DFT results

With r²SCAN+D3(BJ)-ATM, we obtain for CdMgS2 in #31 (-1.2% uniaxial strain along [001]) a minimum optical phonon frequency ω_min at the Γ point (imaginary modes negative) of 50.12 1/cm, an ε∞ (isotropic average) of 4.517 and a directionally averaged long-wavelength refractive index of 2.125.
Calculations on bismuth selenoiodide (BiSeI) in #186 with r²SCAN+D3(BJ) yield a minimum optical phonon frequency ω_min at the Γ point (imaginary modes negative) of 16.13 1/cm.
Calculations on Mn3Pb in #194 with MACE-MPA-0 (machine-learned potential) yield an enthalpy of formation of 0.3 eV atom⁻¹.
Calculations on SnCd4Se5 in I-4 with MACE-MPA-0 (machine-learned potential) (remark: without LO-TO splitting) yield a highest Γ-point phonon frequency of 159 1/cm.
Calculations on LiBaSrO6I in #146 with r2SCAN (remark: doubtful) yield a static εr of 19.
Calculations on HfTi3CN2 in #44 with r²SCAN+SOC yield an enthalpy of formation of -1.4 eV atom⁻¹.
Calculations on Li2Au2TiS4 in #121 with r2SCAN yield an ε∞ (isotropic average) of 6.307 and a directionally averaged long-wavelength refractive index of 2.511.
Calculations on BaCu2P4 in Fddd with PBEsol yield a minimum optical phonon frequency ω_min at the Γ point (imaginary modes negative) of 28.00 1/cm.
Calculations on rhodium(III) bromide (RhBr3) in #12 with r²SCAN+D3(BJ) yield a minimum optical phonon frequency ω_min at the Γ point (imaginary modes negative) of 77.75 1/cm.
Experimentally, BeO (P63mc) has a band gap of 10.6 eV (wurtzite). With sX-LDA, we obtain for wurtzite beryllium oxide in #186 a calculated energy band gap of 9.4 eV.
Calculations on Rb2LaAgI6 in P-3m1 with vdW-DF3-opt1 yield an enthalpy of formation of -1.5 eV atom⁻¹.
Calculations on La6AsP3 in #8 with r2SCAN yield an enthalpy of formation of -1.4 eV atom⁻¹.
With r2SCAN, we obtain for Ba2ZnTe2F2 in P-4m2 an atomic volume of 27 Å³ per atom.
Calculations on half-Heusler YNiBi in #216 with r2SCAN yield an atomic volume of 22 Å³ per atom.
With r2SCAN, we obtain for NaInGeO4 in I-4 an enthalpy of formation of -1.8 eV atom⁻¹.
With r2SCAN, we obtain for Mg3SSeTe in #44 an enthalpy of formation of -1.4 eV atom⁻¹.